Computed values

At the r²SCAN+rVV10 level, Ag₄BrCl₂F (Pmn2₁, #31) shows a formation energy per atom of -0.68 eV per atom.
According to r²SCAN, NiTiVS₄ (nickel titanium vanadium sulfide) (Cm, #8) has a formation energy per atom of -1.19 eV per atom.
At the r²SCAN level, BiSc₂IrO₈ (bismuth scandium iridium oxide) (Cmmm, #65) shows a formation energy per atom of -2.13 eV per atom.
According to r²SCAN, AuSn intermetallic (P2₁/m, #11) has a formation energy per atom of -0.10 eV per atom. As measured, AuSn (hexagonal, P63/mmc) has a formation enthalpy of -30.5 kJ/mol (298 K).
According to r²SCAN, La₃Pd₄Ga₂ intermetallic (C2/m, #12) has a formation energy per atom of -0.85 eV per atom.
At the r²SCAN+U level, Cs9Fe2O8 (C2/c) shows a formation energy per atom of -1.48 eV per atom.
At the r²SCAN level, Nb₅Se₈ (niobium selenide) (C2/m, #12) shows a formation energy per atom of -0.98 eV per atom.
According to r²SCAN+rVV10, TaS₂ (tantalum sulfide) (Fmm2, #42) has a formation energy per atom of -1.20 eV per atom. Experiment gives TaS2 (P63/mmc) a formation enthalpy of -354 kJ/mol (powder, Kubaschewski's thermochemical tables).
At the r²SCAN level, La2Ni3AgSi4 (P-4m2) shows a formation energy per atom of -0.67 eV per atom.
At the r²SCAN level, LaYAu₂Ga₂ intermetallic (P3̄m1, #164) shows a formation energy per atom of -0.89 eV per atom.
At the r²SCAN level, Pd₆Pt₃Al intermetallic (P2₁/m, #11) shows a formation energy per atom of -0.28 eV per atom.
At the r²SCAN level, Li₄Th₃Sn₄ intermetallic (Immm, #71) shows a formation energy per atom of -0.59 eV per atom.